{"formula": "CaPbZrTiO6", "sg": "Pm, No. 6", "case": "under biaxial strain of +2% in the (010) plane", "xc": "GGA-PBEsol", "remark": "doubtful", "hole mass (harmonic mean over directions) [m_e]": 1.828}
{"formula": "ordered CdS0.5Se0.5", "sg": "P-4m2, No. 115", "xc": "PW91", "theoretical band gap [eV]": 0.68}
{"formula": "CaPd2As2", "sg": "I4/mmm, No. 139", "case": "under biaxial strain of -4.5% in the (001) plane", "xc": "r2SCAN meta-GGA", "density of states within about 0.2 eV of the Fermi level [states/eV per atom]": 0.455, "mean in-plane stress, positive in tension [GPa]": -5.680}
{"formula": "PbHgTe2", "sg": "R-3m", "case": "at 1 GPa", "xc": "LAK", "density of states within about 0.2 eV of the Fermi level [states/eV per atom]": 0.322, "mean Fermi velocity [10⁵ m/s]": 6.304}
{"formula": "Mg4Cd3O7", "sg": "R-3m, No. 166", "case": "cell parameters taken from Mg4Zn3O7", "xc": "GGA-PBE", "hole mass (harmonic mean over directions) [m_e]": 1.116}
{"formula": "ordered AlP0.5As0.5", "sg": "R3m, No. 160", "xc": "PW91", "theoretical smallest direct gap [eV]": 2.114}
{"formula": "α-Zr", "sg": "P63/mmc", "case": "+0.5% uniaxial strain along [0001]", "xc": "EAM (force field)", "lowest optical phonon at the zone centre (negative if imaginary) [cm⁻¹]": 86.46}
{"formula": "Cr3O2Se", "sg": "P-6m2, No. 187", "case": "at 5 GPa", "xc": "GGA-PBEsol", "remark": "doubtful", "volume [Å³/atom]": 12.5}
{"formula": "ordered In0.25Al0.75N", "sg": "Pm, No. 6", "xc": "PBE0@PBE", "theoretical smallest direct gap [eV]": 4.001}
{"formula": "LaMn2Si2", "sg": "I4/mmm, No. 139", "xc": "GGA-PBE", "volume [Å³/atom]": 17.1, "experiment": "volume = 18.03 Å³/atom (diffraction)"}
{"formula": "NbMnCoAl", "sg": "F-43m, No. 216", "case": "under biaxial strain of -1.5% in the (001) plane", "xc": "PBEsol0", "remark": "doubtful: it includes the strain energy of another functional's geometry", "energy relative to the unstrained cell [meV/atom]": 0.695}
{"formula": "antifluorite Li2Se", "sg": "Fm-3m", "case": "+1.5% biaxial strain in the (110) plane, other dimensions held", "xc": "r2SCAN meta-GGA", "energy relative to the unstrained cell [meV/atom]": 1.861, "mean in-plane stress, positive in tension [GPa]": 1.246}